DFT results

HgCu3S3Te in P3m1 | DFT-LDA (remark: doubtful: it includes the strain energy of another functional's geometry) | formation energy: -0.16 eV atom⁻¹
TaNiGa in P-62m | WC (remark: doubtful: it includes the strain energy of another functional's geometry) | formation energy: -0.35 eV atom⁻¹
AgSnBi in Cm | PET-OMat-S (machine-learned potential) | formation energy: 0.05 eV atom⁻¹
ordered Zn0.25Hg0.75S0.25Te0.75 in R3m | hybrid DFT (HSE06) (remark: doubtful: it includes the strain energy of another functional's geometry) | formation energy: -0.31 eV atom⁻¹
GeSn6C in R3m | hybrid DFT (HSE06) (remark: doubtful: it includes the strain energy of another functional's geometry) | formation energy: 0.65 eV atom⁻¹
Cu2WSe5 in C2/m | SOGGA11 (remark: doubtful: it includes the strain energy of another functional's geometry) | formation energy: 0.06 eV atom⁻¹
ordered CdS0.75Se0.25 in P3m1 | DFT (PBEsol) | formation energy: -0.60 eV atom⁻¹
La2SeO5 in Aem2 | r2SCAN+D3(BJ) | formation energy: -2.78 eV atom⁻¹
Ga6P2BiSb3 in P3m1 | r2SCAN+D3(BJ) | formation energy: -0.17 eV atom⁻¹
Ba4SiF4 in C2/m | PET-MAD-S 1.6 (machine-learned potential) | formation energy: -2.76 eV atom⁻¹
SrZn4Sn in F-43m | DFT (PBEsol) | formation energy: -0.10 eV atom⁻¹
Pt2PbSi2 in P63/mmc | BEEF-vdW | formation energy: -0.34 eV atom⁻¹
CaAuO2 in Cmmm | DFT (PBEsol) | formation energy: -1.59 eV atom⁻¹
URuB4 in Cmmm | DFT (PBEsol) | formation energy: -0.55 eV atom⁻¹
Rb2NiBr5 in I4mm | hybrid DFT (HSE06) (remark: doubtful: it includes the strain energy of another functional's geometry) | formation energy: -1.28 eV atom⁻¹
Co2B in I4/mcm, magnetic ordering: ferromagnetic | DFT (r2SCAN) (remark: doubtful) | formation energy: -0.20 eV atom⁻¹
Sc6SeTe8 in P3m1 | DFT-LDA (remark: doubtful: it includes the strain energy of another functional's geometry) | formation energy: -1.26 eV atom⁻¹
HgS in P3121 | r2SCAN+D3(BJ) (remark: doubtful) | formation energy: -0.13 eV atom⁻¹ [lab value: formation enthalpy -58.2 kJ/mol (α (cinnabar), 298 K)]
Sc2AuIn3 in P3m1 | OFR2 | formation energy: -0.52 eV atom⁻¹
Ta3Ni4 in I4/mmm | TM (remark: doubtful: it includes the strain energy of another functional's geometry) | formation energy: -0.26 eV atom⁻¹
PdCu in R-3m | DFT (r2SCAN) | formation energy: -0.09 eV atom⁻¹ [lab value: PdCu (Pm-3m): formation enthalpy -25.3 kJ/mol]
Au3In2 in Fddd | AM05 (remark: doubtful: it includes the strain energy of another functional's geometry) | formation energy: -0.01 eV atom⁻¹
FeIn2 in Fddd | optB88-vdW (remark: not the ground state; doubtful: it includes the strain energy of another functional's geometry) | formation energy: 0.45 eV atom⁻¹
MnSnCl6 in P312 | MACE-MPA-0 (machine-learned potential) (remark: not the ground state) | formation energy: -1.06 eV atom⁻¹